Formula, Space group, Case, measured, Theory, Remark, Result
Ge2 Ni3 Sr1, "P6₃/mmc, hexagonal", -, -, G0W0@r²SCAN, -, lifetime of electrons at 2 eV by G0W0 4.8 fs; inelastic mean free path of electrons at 2 eV by G0W0 2.6 nm; inelastic mean free path of electrons at 5 eV by G0W0 1.0 nm; lifetime of holes at 2 eV by G0W0 3.4 fs; inelastic mean free path of holes at 2 eV by G0W0 0.39 nm
In1 S4 Sn2, "R-3m, rhombohedral", (0001) face, -, r²SCAN+rVV10, -, work function 5.56 eV
C14 HfAl2, P63/mmc, -, -, r²SCAN+rVV10, -, shear modulus 103 GPa; Young's modulus 244 GPa
Cs2 P2 S6, "Immm, orthorhombic", -, -, TASK, -, calculated excess of the least direct gap over the band gap in TASK 0.00 eV
double perovskite Ba₂MgWO₆, -, -, -, r2SCAN meta-GGA, -, energy of formation -3.02 eV per atom
ilmenite-type MgGeO3, R-3, -, -, "full matrix elements in PBEsol, on HSE06's bands", -, hole mobility from full matrix elements 5 cm²/(V s)
C1 Se2 Y3, "P-3m1, trigonal", (01-13) face, -, r²SCAN+rVV10, -, surface energy 1.07 J/m²
ilmenite-type MnGeO3, R-3, -, "MnGeO3 (orthopyroxene (enstatite type), Pbca): refractive index = 1.833 (single crystal, at 589 nm, middle principal value)", "HSE06, on the structure from r²SCAN+U, of the electrons alone, at long wavelengths", -, birefringence 0.036; refractive index 1.968
ZrCoGe, Pnma, -, -, r2SCAN meta-GGA, -, lowest plasma frequency of any direction 2.06 eV; highest plasma frequency of any direction 2.54 eV; plasma frequency along a 2.06 eV; plasma frequency along b 2.54 eV; plasma frequency along c 2.33 eV; root-mean-square Fermi velocity 2.18 10⁵ m/s
Ga2 P4 Sr3, "Pnnm, orthorhombic", -, -, r²SCAN+rVV10, -, net moment 0.00 μB per atom
Ca2 Ga7 Zn1, "C2, monoclinic", -, -, r2SCAN meta-GGA, -, net moment 0.00 μB per atom
H1 P1 S2, "Pna2₁, orthorhombic", -, -, r2SCAN meta-GGA, -, shear modulus 4 GPa; Young's modulus 9 GPa
AgHg2InTe4, I-42m, -, -, r2SCAN meta-GGA, -, density 6.77 g/cm³; energy above competing phases 0 meV/atom; cohesive energy 2.20 eV/atom; states at Fermi level 0.00 per eV per atom
Ba3Co(CN)3, P63/m, "(11-20) surface, no spin", -, r2SCAN meta-GGA, -, surface energy 0.57 J/m²
In1 K1 Te2, "I4/mcm, tetragonal", -, -, r2SCAN meta-GGA, -, net moment 0.00 μB per atom
Ag2 B1 Ga1 S4, "I-4, tetragonal", -, -, "derived from AMSET without the carriers' screening of phonons (r²SCAN's bands fitted to HSE06's, with spin-orbit coupling), and from the phonons' Boltzmann equation (r²SCAN)", -, peak figure of merit with electrons at 600 K for the lattice scaled from 300 K 0.453
HgP2, P63/mmc, "temperature: 600, bands: hse06, carriers: holes, doping: 21", -, strained cells' stresses (r²SCAN+rVV10), -, "longitudinal modulus, as AMSET was given it 59 GPa"
Ag2CdZn3Ga2S8, P1, -, -, r2SCAN meta-GGA, -, density 4.50 g/cm³; energy above competing phases 8 meV/atom; cohesive energy 3.31 eV/atom
D019 YAl₃, -, "wavelength: 633, thickness: 10", -, "r²SCAN, from the optical spectrum", -, plasma energy of the free electrons 4.44 eV
Zr3SiO8, I-42m, -, -, r2SCAN meta-GGA, -, static permittivity 21.1
sulvanite Cu₃NbS₄, "P-43m, cubic", -, "thermal conductivity = 2.71 W/(m K) (polycrystal, 323 K, laser flash)", r2SCAN meta-GGA, -, lattice thermal conductivity along a at 300 K by the Boltzmann equation in r2SCAN 4.24 W/(m K); lattice thermal conductivity along b at 300 K by the Boltzmann equation in r2SCAN 4.24 W/(m K); lattice thermal conductivity along c at 300 K by the Boltzmann equation in r2SCAN 4.24 W/(m K); free path beyond which half of the heat is carried at 300 K by the Boltzmann equation in r2SCAN 51.6 nm; mean lattice thermal conductivity with one isotope of each element at 300 K by the Boltzmann equation in r2SCAN 4.28 W/(m K); share of the heat-carrying phonons' scattering that is by four-phonon collisions at 300 K by the Boltzmann equation in r2SCAN 9.5 %
Ca1 O11 Ti5, "Pnma, orthorhombic", -, -, r2SCAN meta-GGA, -, volume 11.9 Å³ per atom
Ac1 Bi1, "Fm-3m, cubic", "temperature: 300, mass of: Bi, mass: 121.8", -, "Boltzmann equation in r²SCAN, with Bi's mass set to 121.8", "without scattering by electrons; metallic, and in good metals electrons carry most of the heat; the lattice part leaves out scattering by electrons, so may be too high", "mean lattice thermal conductivity at 300 K by the Boltzmann equation in r2SCAN, with one element's mass changed 10.18 W/(m K); lattice thermal conductivity in its best direction at 300 K by the Boltzmann equation in r2SCAN, with one element's mass changed 10.18 W/(m K); lattice thermal conductivity in its worst direction at 300 K by the Boltzmann equation in r2SCAN, with one element's mass changed 10.18 W/(m K); mean lattice thermal conductivity with one isotope of each element at 300 K by the Boltzmann equation in r2SCAN, with one element's mass changed 10.18 W/(m K); lattice thermal conductivity along a at 300 K by the Boltzmann equation in r2SCAN, with one element's mass changed 10.18 W/(m K); lattice thermal conductivity along b at 300 K by the Boltzmann equation in r2SCAN, with one element's mass changed 10.18 W/(m K)"
Fe6 Ge6 Zr1, "P6/mmm, hexagonal", -, -, "r²SCAN+DMFT at 600 K with a fixed double counting, paramagnetic, from the conductivity under 0.5 eV", -, plasma energy of the conductivity under 0.5 eV by DMFT 3.92 eV
Ga2 O7 Ti2, "P-1, triclinic", -, -, r²SCAN+U, -, net moment 0.00 μB per atom
BaLa2O4, Fd-3m, (211) surface, -, r2SCAN meta-GGA, may be polar, surface energy 0.93 J/m²
K1 Na1 Se1, "Pnma, orthorhombic", -, -, r²SCAN+rVV10, -, shear modulus 15 GPa; Young's modulus 38 GPa
Be2 O5 Sr3, "P2₁/c, monoclinic", -, -, DD-r²SCANH with spin-orbit coupling, -, excess of the least direct gap over the band gap by DD-r2SCANH 0.07 eV
O8 Pb2 Ti3, "C2/m, monoclinic", -, -, G0W0 with spin-orbit coupling, -, calculated band gap 3.14 eV
S6 Sc5, "C2/m, monoclinic", -, -, DFT (PBEsol), -, density 3.44 g/cm³; energy above competing phases -30 meV/atom; states at Fermi level 0.41 per eV per atom
Ba1 Ga4 O7, "Pnma, orthorhombic", "temperature: 300, mass of: Ga, mass: 27.0", -, "Boltzmann equation in r²SCAN, with Ga's mass set to 27", -, "mean width of the phonons, as a share of their frequency, at 300 K by the Boltzmann equation in r2SCAN, with one element's mass changed 3.25 %; share of the lattice thermal conductivity that is tunnelling between modes at 300 K by the Boltzmann equation in r2SCAN, with one element's mass changed 35.64 %; share of the heat-carrying phonons' scattering that is by four-phonon collisions at 300 K by the Boltzmann equation in r2SCAN, with one element's mass changed 12.9 %; free path beyond which half of the heat is carried at 300 K by the Boltzmann equation in r2SCAN, with one element's mass changed 1.9 nm"
B3 Ba3 Cl1 O9 Pb2, "C222₁, orthorhombic", -, -, r²SCAN+rVV10, -, shear modulus 25 GPa; Young's modulus 65 GPa